Zn3TeO6 (R3) | SevenNet-l3i5 (machine-learned potential) | K0: 140 GPa
RhTe2 (Pnnm) | WC (remark: doubtful: it includes the strain energy of another functional's geometry) | formation energy from the elements: -0.42 eV/atom
RhGe (Pnma), ε_[100] = +1.6%, uniaxial | r2SCAN | V/N: 15.1 A^3/atom [experiment: unstrained RhGe (Pnma): volume = 15.01 Å³/atom (diffraction)]
wurtzite AlAs (P6_3mc) | WC | V/N: 23.3 A^3/atom [experiment: AlAs (F-43m): volume = 22.67 Å³/atom (diffraction)]
Lu4PN3 (Pm-3m) | PBE (remark: doubtful) | G_Hill: 105.5 GPa | VRH Young's modulus: 252.0 GPa | stiffness matrix element C11: 293.1 GPa | stiffness matrix element C12: 59.44 GPa | stiffness matrix element C44: 98.62 GPa | polycrystalline Poisson's ratio ν (Hill average): 0.194
Ge2Sb2Se5 (Cm) | r2SCAN | formation energy from the elements: -0.19 eV/atom
β-tin Ge | r2SCAN+D3(BJ) | DOS near EF (about ±0.2 eV): 0.363 states/eV per atom | average band velocity magnitude at EF: 14.09 10⁵ m/s
Pb2SeTe (Pmc2_1), (100) in-plane biaxial strain of -1.5% | PBEsol | longest Te–neighbour distance in the first coordination sphere: 3.156 Å | relative change in the (100) interplanar spacing: 1.112 %
InGaS2 (P6_3mc) | r2SCAN+rVV10 (remark: doubtful: it includes the strain energy of another functional's geometry) | formation energy from the elements: -0.74 eV/atom
L12 TiAl3 | EAM (force field) | G_Hill: 22.77 GPa | VRH Young's modulus: 59.33 GPa | stiffness matrix element C11: 71.35 GPa | stiffness matrix element C12: 39.61 GPa | stiffness matrix element C44: 29.00 GPa | polycrystalline Poisson's ratio ν (Hill average): 0.303 [experiment: TiAl3 (tI8, I4/mmm): shear modulus = 93 GPa (polycrystal, average of single-crystal constants); TiAl3 (I4/mmm): Young's modulus = 215 GPa, Poisson's ratio = 0.16 (single crystal)]
Ti3Cu2Al2 (I4mm) | PBEsol | V/N: 14.5 A^3/atom
HfW2Si6 (C222) | LAK (remark: doubtful: it includes the strain energy of another functional's geometry) | formation energy from the elements: -0.19 eV/atom
TiSiC2 (P6_3mc) | PET-OMAD-S (machine-learned potential) | stiffness matrix element C44: 52.64 GPa
CoGeH3 (Cmcm), on the lattice of CoSnH3 | LDA | DOS near EF (about ±0.2 eV): 0.431 states/eV per atom
HfZr3Se8 (I-42m) | GFN1-xTB (tight binding) | V/N: 24.2 A^3/atom
Ir3Cu4Al5 (Cmm2) | PET-OMat-S (machine-learned potential) (remark: without LO-TO splitting) | top zone-centre optical mode: 385 1/cm
FeCoPdNi (Pmmm) | PBE | net magnetic moment μ: 1.40 μB per atom [experiment: FeCoPdNi (alloy, Fm-3m): saturation moment per atom = 1.453 μB (50 K, isothermal magnetization)]
MgZnO2 (R3m), 8 GPa | LDA | ε∞ (isotropic average): 3.777
MgZn13 (Fm-3c), at the lattice parameters of NaZn13 | PBEsol | DOS near EF (about ±0.4 eV): 0.166 states/eV per atom
CdZnTe2 (P3m1), +2% biaxial strain in the (0001) plane | r2SCAN | me*: 0.11 mₑ
Li5NCl2 (R-3m), ε_[1-100] = -1.5%, uniaxial | r2SCAN | calculated band gap: 2.52 eV
HfSnS4 (P3m1) | WC (remark: doubtful: it includes the strain energy of another functional's geometry) | formation energy from the elements: -1.06 eV/atom
RuCo3Si8 (R-3m) | PET-OMat-S (machine-learned potential) | formation energy from the elements: -0.40 eV/atom
NaLiNb2O6 (R3), -1% biaxial strain in the (11-20) plane | PBEsol | V/N: 11.2 A^3/atom
cubic SrVO3, ↑↓↑↓ spin stacking of (111) planes | PBE | ρ_calc: 5.396 g cm⁻³ | average nearest-neighbor distance ⟨dNN⟩: 2.089 Å
orthorhombic Bi2SiO5 (Cmc2_1), sheared by +1.2% between the [001] and [100] axes | PBE | strain energy: 0.273 meV/atom | σ_shear: 0.497 GPa
PbBi2Te4, atomically thin sheet | vdW-DF-C09 | EA: 4.31 eV
Ba2NbSnO6 (P4/mmm), (110) in-plane biaxial strain of -0.8% | PBE | length of lattice vector a: 4.186 Å | unit-cell edge length c: 8.377 Å | ρ_calc: 6.587 g cm⁻³ | average nearest-neighbor distance ⟨dNN⟩: 2.224 Å | shortest Ba–neighbor distance in the first coordination shell: 2.944 Å | longest Ba–neighbour distance in the first coordination sphere: 2.982 Å
MgZnBi4O12 (Pm), (001) in-plane biaxial strain of +1.6% | PBEsol | length of lattice vector a: 5.430 Å | length of lattice vector b: 7.979 Å | unit-cell edge length c: 5.660 Å | ρ_calc: 7.568 g cm⁻³ | average nearest-neighbor distance ⟨dNN⟩: 2.092 Å | shortest Bi–neighbor distance in the first coordination shell: 2.075 Å
InGa3O6 (R3), ε_[0001] = +2.4%, uniaxial | PBE | average Poisson strain: -0.506 %
Ru2CoIrSi8 (R3m) | SevenNet-l3i5 (machine-learned potential) | stiffness matrix element C11: 152.3 GPa | stiffness matrix element C12: 132.8 GPa | stiffness matrix element C13: 158.6 GPa | stiffness matrix element C33: 295.8 GPa | stiffness matrix element C44: 56.70 GPa
FePtB (Cm) | PBE | net magnetic moment μ: 0.78 μB per atom